* Cd1 Zn1 (space group Pm-3m): HSE12s density of states N(E) averaged over approximately E<sub>F</sub> ± 0.2 eV 0.321 states/eV per atom
* Sc4Sb3Se (space group Pmm2): mBEEF density of states N(E) averaged over approximately E<sub>F</sub> ± 0.2 eV 0.396 states/eV per atom
* B2 Mo3 (space group P4/mbm): mBEEF density of states N(E) averaged over approximately E<sub>F</sub> ± 0.2 eV 0.464 states/eV per atom
* Ta2Mo3 (space group I4/mmm): mBEEF density of states N(E) averaged over approximately E<sub>F</sub> ± 0.2 eV 0.483 states/eV per atom
* Ru8 W1 (space group I4/mmm): PBEsol density of states N(E) averaged over approximately E<sub>F</sub> ± 0.2 eV 1.062 states/eV per atom, Hill-averaged shear modulus G<sub>H</sub> 182.1 GPa, Hill-averaged Young's modulus 463.4 GPa, C11 622.5 GPa, C12 134.6 GPa, C13 259.9 GPa
* Cu1 In1 Ni1 Pd1 (space group Pmmm): HSE06 density of states N(E) averaged over approximately E<sub>F</sub> ± 0.2 eV 0.236 states/eV per atom, mean magnitude of the group velocity on the Fermi surface 6.103 10⁵ m/s, Hill-averaged shear modulus G<sub>H</sub> 58.60 GPa, Hill-averaged Young's modulus 154.7 GPa, Poisson's ratio (Voigt–Reuss–Hill average) 0.320, v<sub>L</sub> (polycrystal) 4.709 km/s
* Au1 In5 Sc1 (space group P4/mmm), uniaxial strain ∥ [001]: -3%: HLE17 density of states N(E) averaged over approximately E<sub>F</sub> ± 0.2 eV 0.486 states/eV per atom
* Ba2BiVN4 (space group P4mm): rev-vdW-DF2 density of states N(E) averaged over approximately E<sub>F</sub> ± 0.2 eV 0.160 states/eV per atom
* Ag1 Al5 Cu1 Pt1 (space group P4mm), uniaxial strain ∥ [001]: +1.5%: HSE12 density of states N(E) averaged over approximately E<sub>F</sub> ± 0.2 eV 0.239 states/eV per atom
* Mg5 Zr3 (space group I4/mmm), (001) biaxial strain, ε = -3%: HSE06 density of states N(E) averaged over approximately E<sub>F</sub> ± 0.2 eV 0.764 states/eV per atom, energy difference ΔE with respect to the unstrained lattice 13.98 meV per atom, avg. in-plane stress (+ = tension) -3.480 GPa
* C2 Sc1 (space group C2/m): SCAN+rVV10 density of states N(E) averaged over approximately E<sub>F</sub> ± 0.2 eV 0.092 states/eV per atom
* Mo1 Nb3 Ru2 (space group P4/mmm), +1.5% [001] uniaxial strain, lateral dimensions fixed: WC (remark: doubtful: the k-mesh, or the interpolation on it, may be too coarse) density of states N(E) averaged over approximately E<sub>F</sub> ± 0.2 eV 0.813 states/eV per atom
* Ag2 Mn1 Sn1 (space group Fm-3m): MS2 density of states N(E) averaged over approximately E<sub>F</sub> ± 0.2 eV 0.270 states/eV per atom, mean magnitude of the group velocity on the Fermi surface 8.414 10⁵ m/s, spin polarization near E<sub>F</sub> -24.04 %, maximum local spin moment 4.000 Bohr magnetons
* La5 P1 Sb4 (space group I4/mmm), (001) biaxial strain, ε = +2.4%: GAM density of states N(E) averaged over approximately E<sub>F</sub> ± 0.2 eV 0.110 states/eV per atom, energy difference ΔE with respect to the unstrained lattice 9.545 meV per atom, avg. in-plane stress (+ = tension) 2.253 GPa
* Li8 Sn1 (space group I4/mmm): r2SCAN+rVV10 density of states N(E) averaged over approximately E<sub>F</sub> ± 0.2 eV 0.332 states/eV per atom
* Zn2AuAl (space group P4/mmm), on the lattice of Ag2AuAl: MS1 density of states N(E) averaged over approximately E<sub>F</sub> ± 0.2 eV 0.339 states/eV per atom
* Ba5 In1 (space group P4/mmm): HSEsol density of states N(E) averaged over approximately E<sub>F</sub> ± 0.2 eV 1.006 states/eV per atom
* Fe1 Ir8 (space group I4/mmm): PBEsol density of states N(E) averaged over approximately E<sub>F</sub> ± 0.2 eV 0.929 states/eV per atom, spin polarization near E<sub>F</sub> 7.98 %, Hill-averaged shear modulus G<sub>H</sub> 226.9 GPa, Hill-averaged Young's modulus 561.1 GPa, C11 685.0 GPa, C12 143.8 GPa
* Ir4 Mg1 Sc1 (space group F-43m): LDA density of states N(E) averaged over approximately E<sub>F</sub> ± 0.2 eV 0.896 states/eV per atom
* Ag3 Co3 Mo2 (space group Amm2), uniaxial strain ∥ [010]: -3%: r2SCAN density of states N(E) averaged over approximately E<sub>F</sub> ± 0.2 eV 0.687 states/eV per atom, spin polarization near E<sub>F</sub> 28.01 %, maximum local spin moment 1.510 Bohr magnetons
* Heusler Co<sub>2</sub>FeSi, shear strain of +5.4% between the [001] and [110] directions: r2SCAN density of states N(E) averaged over approximately E<sub>F</sub> ± 0.2 eV 0.151 states/eV per atom, mean magnitude of the group velocity on the Fermi surface 10.09 10⁵ m/s, spin polarization near E<sub>F</sub> 78.23 %, maximum local spin moment 3.174 Bohr magnetons [experiment: unstrained Co2FeSi (L2_1 full Heusler, Fm-3m): ordered moment = 2.6 μB (for Fe, 300 K, XMCD at L2)]
* SrBaTiVO6 (space group F-43m), on the lattice of SrBaZrVO6: LDA density of states N(E) averaged over approximately E<sub>F</sub> ± 0.2 eV 0.352 states/eV per atom, spin polarization near E<sub>F</sub> 46.47 %, maximum local spin moment 0.648 Bohr magnetons
* Ti2I3Br3 (space group Amm2): LDA density of states N(E) averaged over approximately E<sub>F</sub> ± 0.2 eV 0.820 states/eV per atom
* Cu1 Ga2 Ti1 (space group Cmcm), at the lattice parameters of ScCuGa<sub>2</sub>: PBEsol density of states N(E) averaged over approximately E<sub>F</sub> ± 0.2 eV 0.709 states/eV per atom, Hill-averaged shear modulus G<sub>H</sub> 38.00 GPa, Hill-averaged Young's modulus 99.70 GPa, Poisson's ratio (Voigt–Reuss–Hill average) 0.312, v<sub>L</sub> (polycrystal) 4.560 km/s, v<sub>t</sub> (polycrystal) 2.385 km/s
* CaAuSb (space group P63mc), +2.4% biaxial strain in the (10-10) plane: WC density of states N(E) averaged over approximately E<sub>F</sub> ± 0.2 eV 0.049 states/eV per atom, energy difference ΔE with respect to the unstrained lattice 7.933 meV per atom, avg. in-plane stress (+ = tension) 2.101 GPa
* Hf3 N2 Zr3 (space group R32): r2SCAN density of states N(E) averaged over approximately E<sub>F</sub> ± 0.2 eV 0.703 states/eV per atom
* Pt4GeTe5 (space group R-3m), +2.4% biaxial strain in the (11-20) plane: r2SCAN density of states N(E) averaged over approximately E<sub>F</sub> ± 0.2 eV 0.475 states/eV per atom, energy difference ΔE with respect to the unstrained lattice 12.37 meV per atom, avg. in-plane stress (+ = tension) 3.568 GPa
* Pd5ZnBi (space group P4/mmm), +3% biaxial strain in the (001) plane, other dimensions held: AM05 (remark: doubtful) density of states N(E) averaged over approximately E<sub>F</sub> ± 0.2 eV 0.667 states/eV per atom
* S1 Te1 Y2 (space group R3m): HSE03 density of states N(E) averaged over approximately E<sub>F</sub> ± 0.2 eV 0.153 states/eV per atom, mean magnitude of the group velocity on the Fermi surface 3.605 10⁵ m/s, Hill-averaged shear modulus G<sub>H</sub> 49.95 GPa, Hill-averaged Young's modulus 124.0 GPa, relative energy E<sub>rel</sub> (reference: P63/mmc structure) 10.55 meV per atom, Poisson's ratio (Voigt–Reuss–Hill average) 0.241
* Cu1 Ru4 (space group Immm), (001) biaxial strain, ε = +1.2%: PBEsol density of states N(E) averaged over approximately E<sub>F</sub> ± 0.2 eV 1.059 states/eV per atom, energy difference ΔE with respect to the unstrained lattice 6.871 meV per atom, avg. in-plane stress (+ = tension) 6.800 GPa
* Ga1 Mo1 Ni2 (space group P4/mmm): r2SCAN density of states N(E) averaged over approximately E<sub>F</sub> ± 0.2 eV 0.777 states/eV per atom, mean magnitude of the group velocity on the Fermi surface 3.918 10⁵ m/s, Hill-averaged shear modulus G<sub>H</sub> 89.74 GPa, Hill-averaged Young's modulus 236.3 GPa, C11 335.0 GPa, C12 138.4 GPa
* Al2 Np1 Pd5 (space group I4/mmm): PBEsol+SOC (remark: not the ground state) density of states N(E) averaged over approximately E<sub>F</sub> ± 0.2 eV 0.922 states/eV per atom, maximum local spin moment 3.080 Bohr magnetons, maximum absolute m<sub>orb</sub> over all atomic sites 4.049 Bohr magnetons